Calculated properties

With DFT-r2SCAN, we obtain for TbS2 (Cc) an energy of formation of -2.01 eV per atom.
With DFT-PBE, we obtain for ZrVSi (No. 139) an energy of formation of -0.75 eV per atom.
Calculations on MnV2O7 (No. 5) with DFT-r2SCAN yield an energy of formation of -2.31 eV per atom.
With DFT-r2SCAN, we obtain for Lu2PaS4 (P2/m) an energy of formation of -2.10 eV per atom.
Calculations on LuFeO3 (Cmcm) with r2SCANh yield an energy of formation of -2.80 eV per atom.
Calculations on K2ZnFeO4 (No. 82) with DFT-r2SCAN yield an energy of formation of -1.64 eV per atom.
With r2SCAN+U, we obtain for NaTi2O4 (P21/m) an energy of formation of -2.98 eV per atom.
With DFT-r2SCAN, we obtain for lanthanum(III) selenide (No. 164) an energy of formation of -2.27 eV per atom. Experiment gives La2Se3 (I-43d) a formation enthalpy of -223 kcal/mol (298 K).
Calculations on BaTeO2F2 (No. 152) with DFT-PBE yield an energy of formation of -2.27 eV per atom.
With r2SCAN+rVV10, we obtain for RbTaCl6 (No. 216) an energy of formation of -1.87 eV per atom. In experiments on RbTaCl6 (phase not stated), the formation enthalpy is -1363.9 kJ/mol (single crystal, 298 K).
With r2SCAN+rVV10, we obtain for vanadium(III) chloride (No. 193) an energy of formation of -1.66 eV per atom. Experiment gives VCl3 (R-3) a formation enthalpy of -143 kcal/mol (298 K).
Calculations on Hf2Zr2Zn3Ga (No. 69) with DFT-r2SCAN yield an energy of formation of -0.32 eV per atom.
With DFT-r2SCAN, we obtain for lithium hexafluoroaluminate (No. 14) an energy of formation of -3.46 eV per atom. Experimentally, Li3AlF6 (C2/c) has a formation enthalpy of -3384 kJ/mol (298 K, NIST-JANAF thermochemical tables).
Calculations on YOCl (Pmmn) with optB86b-vdW yield an energy of formation of -3.27 eV per atom. As measured, YOCl (P4/nmm) has a formation enthalpy of -1020 kJ/mol, or -3.53 eV/atom (powder, 298 K, oxide melt drop solution calorimetry).
With DFT-r2SCAN, we obtain for Eu2SiSe4 (No. 4) an energy of formation of -1.56 eV per atom.
Calculations on scheelite-type BaWO4 (I41/a) with PBE0 yield an energy of formation of -2.70 eV per atom. Experiment gives it a formation enthalpy of -1703 kJ/mol (298 K).
With DFT-r2SCAN, we obtain for NiCoF4 (No. 14) an energy of formation of -2.22 eV per atom.
With r2SCAN+U, we obtain for Ba2CrF6 (No. 139) an energy of formation of -3.68 eV per atom.
With r2SCAN+U, we obtain for potassium permanganate (No. 88) an energy of formation of -1.36 eV per atom. When KMnO4 (Pnma) is measured, the formation enthalpy is -837.2 kJ/mol (298.15 K).
Calculations on W8Os2C9 (R-3m) with DFT-r2SCAN yield an energy of formation of -0.04 eV per atom.
With r2SCAN+U, we obtain for BaLaFeO4 (I4mm) an energy of formation of -2.85 eV per atom.
Calculations on RbPb2O4 (No. 10) with DFT-r2SCAN yield an energy of formation of -1.12 eV per atom.
Calculations on NaAuO2 (C2/m) with DFT-HSE06 yield an energy of formation of -0.72 eV per atom.
With DFT-PBE, we obtain for orthorhombic MnCoSi an energy of formation of -0.43 eV per atom.